DFT results

- Tl3Al3P3Sb2As (P31m): PET-OMat-S+D3(BJ) (machine-learned potential) volume 27 A^3/atom
- HfC (P63mc): MACE-MPA-0+D3(BJ) (machine-learned potential) volume 14 A^3/atom
- CaZrS3 (Pnma): PET-OMat-S+D3(BJ) (machine-learned potential) volume 21 A^3/atom
- HgCdSTe (R3m): r2SCAN meta-GGA volume 30 A^3/atom
- Co2Ni2AsP3 (Pmm2): DFT (PBE) volume 13 A^3/atom
- PtAu (R-3m): DFT (PBEsol) volume 16 A^3/atom
- ordered Al0.75Ga0.25P (P-43m): r2SCAN meta-GGA volume 20 A^3/atom
- MgZn3S2Te2 (P3m1): DFT (PBE) volume 25 A^3/atom
- Te2GeO6 (P21/c): DFT (PBEsol) volume 15 A^3/atom [experiment: volume = 14.81 Å³/atom (293 K, diffraction)]
- AlIn2GaP4 (P-42m): PBE+D3 volume 23 A^3/atom
- Mg2GeSiN4 (P21): r2SCAN meta-GGA volume 11 A^3/atom
- Ru3Al (Immm): DFT (PBEsol) volume 13 A^3/atom
- Ga3SbAs2 (P3m1): DFT (PBE) volume 26 A^3/atom
- t-Se: PET-OMAD-S+D3(BJ) (machine-learned potential) volume 22 A^3/atom [experiment: volume = 27.26 Å³/atom (diffraction)]
- Na4H3F (P4/mmm): MACE-MPA-0 (machine-learned potential) volume 14 A^3/atom
- Co2ZrSi2 (I4/mmm): DFT (PBEsol) volume 13 A^3/atom
- Hf4Al2CN (P-3m1): PET-OMat-S (machine-learned potential) volume 16 A^3/atom
- NiO (Fm-3m): DFT (PBE) volume 9 A^3/atom [experiment: volume = 9.12 Å³/atom (diffraction)]
- Ge3As4 (P-43m): PET-OMAD-S (machine-learned potential) volume 23 A^3/atom
- ordered AlAs0.75P0.25 (P-43m): r2SCAN meta-GGA volume 22 A^3/atom
- Al2InGa2P3As2 (Cm): SevenNet-0 (machine-learned potential) volume 23 A^3/atom
- MoWMn2Co4P4 (Pm): SevenNet-l3i5 (machine-learned potential) volume 12 A^3/atom
- CoNiB (Ima2): DFT (PBEsol) volume 8 A^3/atom
- AlIn3P2AsSb (Cm): PET-OMAD-S (machine-learned potential) volume 27 A^3/atom
- CsScBr2Cl (P4/mmm): SCAN volume 30 A^3/atom
- ordered HfSe1.5S0.5 (Cm): PET-MAD-S 1.6+D3(BJ) (machine-learned potential) volume 25 A^3/atom
- GdScO3 (Pnma): MACE-MPA-0 (machine-learned potential) volume 13 A^3/atom [experiment: volume = 12.47 Å³/atom (diffraction)]
- TiSiO4 (Cmmm): DFT-LDA volume 9 A^3/atom
- CaMgH4 (I41md): PET-OMat-S (machine-learned potential) volume 13 A^3/atom
- Y4SeSTe4 (Imm2): DFT-LDA volume 33 A^3/atom
- BaSrZrTiO6 (F-43m): MACE-MPA-0+D3(BJ) (machine-learned potential) volume 14 A^3/atom
- TiGe2O6 (C2): MACE-MPA-0 (machine-learned potential) volume 16 A^3/atom